First-principles data

[WC] Sn3GeS8 (space group C2, No. 5) (remark: doubtful: it includes the strain energy of another functional's geometry): ΔE_mix vs. I-42d GeS2 and I-42d SnS2 = -0.765 meV atom⁻¹
[evGW0@r2SCAN] Y2S2Se (space group Immm, No. 71): theoretical Eg (direct) = 3.641 eV
[DFT-PBEsol] IrNiSn4 (space group P4/mmm, No. 123): lowest optical-branch frequency at the BZ center (negative for an imaginary mode) = 81.37 cm⁻¹, basal-plane resistivity due to electron-phonon scattering at 300 K = 12.14 uOhm cm, phonon-induced electrical resistivity in the c direction at 300 K = 15.97 uOhm cm, λe-ph = 0.270, electron mean free path at 300 K = 13.72 nm
[r2SCAN+D3(BJ)] NbTe2 (space group P63/mmc, No. 194): electronic density of states near the Fermi level (within about 0.4 eV) = 0.632 states/eV per atom
[DFT (LDA)] Pt2Se2ClF3 (space group P1, No. 1): mean atomic volume = 16 Å³/atom
[DSH] monoclinic SrAl2O4: theoretical band gap = 8.2 eV; vs measured: optical gap = 6.5 eV (onset of fundamental absorption in VUV spectra)
[DFT-r2SCAN] Hf2TiZr6Ag3 (space group Cmmm), +1.5% biaxial strain in the (001) plane: maximum distance from Ti to its first-shell neighbors = 3.178 Å, εzz (z normal to the (001) plane) = -1.944 %
[DFT-HSE06] MgCd4S2Se3 (space group R3m, No. 160), -4.5% [0001] uniaxial strain: theoretical Eg (direct) = 1.927 eV, energy difference ΔE with respect to the unstrained lattice = 11.27 meV atom⁻¹, σ_uniaxial (tensile > 0) = -2.862 GPa
[PET-OMAD-S (machine-learned potential)] TiPdSi (space group F-43m): Voigt–Reuss–Hill shear modulus = 55.79 GPa, Young's modulus (Voigt–Reuss–Hill average) = 149.4 GPa, c11 = 204.9 GPa, c12 = 129.7 GPa, c44 = 72.66 GPa, Poisson's ratio νH in the Hill approximation = 0.339
[DFT-PBEsol] MnZrF6 (space group R-3, No. 148) (remark: doubtful): electron effective mass = 1.73 m0
[SevenNet-0 (machine-learned potential)] Cu2CdSiS4 (space group Pmn21), +0.75% uniaxial strain along [010]: mean atomic volume = 20 Å³/atom; vs measured: unstrained Cu2CdSiS4 (Pmn21): volume = 19.24 Å³/atom (diffraction)
[DFT-HSE06] LaScGa2 (space group P4/mmm), -0.5% uniaxial strain along [001]: lowest optical-branch frequency at the BZ center (negative for an imaginary mode) = 86.16 cm⁻¹
[HSE12] ZrVW2 (space group P4/mmm, No. 123), lattice fixed to that of NbVW2: theoretical band gap = 0.0 eV
[PET-MAD-S 1.6 (machine-learned potential)] InGaB3As5 (space group Cm): polycrystalline longitudinal sound velocity = 5.753 km s⁻¹, transverse acoustic velocity vT in polycrystalline form = 3.449 km s⁻¹, elastic-constant Debye temperature TD = 435.9 K
[DFT-PBEsol] ZrTi2B6 (space group R-3m, No. 166): mean atomic volume = 9 Å³/atom
[vdW-DF-cx] CaPbSe2 (space group P4/mmm, No. 123): mean atomic volume = 28 Å³/atom
[WC] CsRbTe (space group P4/nmm): theoretical Eg (direct) = 1.923 eV
[vdW-DF-C09] TiPt5P (space group P4/mmm): electronic density of states near the Fermi level (within about 0.2 eV) = 0.600 states/eV per atom
[PET-OMAD-S (machine-learned potential)] CdMg2STe2 (space group C222, No. 21): enthalpy of formation = -0.8 eV per atom
[DFT-HSE06] Ca2Ru (space group Fm-3m): mean atomic volume = 27 Å³/atom
[PET-OMat-S (machine-learned potential)] HfIrCoIn (space group Imm2, No. 44): maximum phonon frequency at Γ (simulation cell) = 186.4 cm⁻¹
[HSE06+D3(BJ)] Sn2S2SeTe (space group P3m1, No. 156): enthalpy of formation = -0.4 eV per atom
[rev-vdW-DF2] ZnGa2STe2Se (space group P1, No. 1), biaxially strained by +1.6% in the (100) plane: mean atomic volume = 28 Å³/atom
[MN12-SX] Na2PtSe2 (space group Cmc21, No. 36), -1.2% [010] uniaxial strain: theoretical Eg (direct) = 2.514 eV
[MS0] HfAlC2 (space group P4/mmm, No. 123), +2.4% [001] uniaxial strain: electronic density of states near the Fermi level (within about 0.2 eV) = 0.576 states/eV per atom, mean Fermi speed = 4.551 10⁵ m/s, energy difference ΔE with respect to the unstrained lattice = 4.981 meV atom⁻¹, σ_uniaxial (tensile > 0) = 6.174 GPa
[DFT-HSE06] Mg3ZnSe4 (space group Cmmm, No. 65): cell length a = 7.666 Å, b-axis lattice constant = 10.87 Å, cell parameter along the c axis = 3.834 Å, ρ = 4.719 g/cc, mean NN distance = 2.698 Å
[DFT-PBEsol] Ca2SnPb3Te6 (space group C2, No. 5) (remark: doubtful: it relaxed to a cell whose proportions differ from the given one's by over 8%): mean atomic volume = 33 Å³/atom
[TASK] HfTiS3Se (space group Cm, No. 8): theoretical Eg (direct) = 0.641 eV
[DFT-PBEsol] BaNiSn3 (space group I4mm, No. 107), biaxially strained by -1% in the (001) plane: mean atomic volume = 24 Å³/atom
[DFT-r2SCAN] LaPtSb (space group P3m1, No. 156): enthalpy of formation = -1.3 eV per atom
[TM] Sc2SnSe5 (space group P-1, No. 2) (remark: doubtful: it includes the strain energy of another functional's geometry): enthalpy of formation = -1.1 eV per atom
[r2SCAN+rVV10] InTaO4 (space group C2/m, No. 12): enthalpy of formation = -2.6 eV per atom